Within HSE06, β-beryllium oxide is found to have a calculated VBM–CBM gap of 9.11 eV. In experiments on BeO (wurtzite, P63mc), the band gap is 10.6 eV.

ZrTaSi2 in #123 was studied in PBEsol, where its (ρλ)_avg over directions equals 13.22 10⁻¹⁶ Ω m², its product of resistivity and electron mean free path in the ab plane equals 12.96 10⁻¹⁶ Ω m², its ρλ along the c-axis equals 13.75 10⁻¹⁶ Ω m², its Poisson's ratio (Hill) equals 0.319, its isotropic aggregate V_P equals 5.377 km/s and its speed of sound (shear waves, polycrystal) equals 2.771 km/s.

Within optB88-vdW, ZrTiSi4 in #22 is found to have an E_f of -0.43 eV per atom.

Within rigid-ion Morse (force field), zincblende zinc oxide (at 3 GPa) is found to have a mean atomic volume of 11.4 Å³/atom. In the lab, ZnO (P63mc) at ambient pressure shows a volume of 11.90 Å³/atom (298 K, diffraction).

B2NP in #156 (+0.75% (0001) biaxial strain) was studied in PBEsol, where its minimum optical phonon frequency ω_min at the Γ point (imaginary modes negative) equals 264.4 cm^-1, its orientation-averaged phonon thermal conductivity at room temperature equals 37.87 W m⁻¹ K⁻¹, its phonon thermal conductivity κ_ph in the plane normal to c at room temperature equals 34.22 W m⁻¹ K⁻¹, its c-axis phonon thermal conductivity κ_ph at room temperature equals 45.16 W m⁻¹ K⁻¹ and its average lattice thermal conductivity of the isotopically pure crystal at room temperature equals 39.07 W m⁻¹ K⁻¹.

Within PBE, LaIr3B2 in #191 is found to have a mean atomic volume of 14.0 Å³/atom. Measurements on it find a volume of 13.82 Å³/atom (diffraction).

Within r2SCAN, potassium calcium fluoride (KCaF3) in #221 is found to have a mean atomic volume of 17.3 Å³/atom.

Within PBE, SiGe7 in P-43m is found to have an isotropic aggregate V_P of 5.112 km/s, a speed of sound (shear waves, polycrystal) of 3.118 km/s and a θ_D from the mean sound velocity of 357.3 K.

ScAgS2 in P3m1 was studied in PBEsol, where its electron effective mass m* equals 0.82 m_e.

CaCuO2 in #123 was studied in r2SCAN, where its bulk resistivity at room temperature equals 6.5 micro-ohm cm.

rocksalt lead selenide in #225 (uniaxial strain ε = -1% along [001]) was studied in WC (remark: doubtful: the gap is so narrow that the bands may be crossed or inverted), where its calculated minimum vertical band gap equals 0.129 eV. As measured, unstrained PbSe (rocksalt, Fm-3m) has a smallest direct gap of 0.29 eV (300 K).

VTaSi2 in #187 was studied in PBEsol, where its minimum optical phonon frequency ω_min at the Γ point (imaginary modes negative) equals 83.32 cm^-1.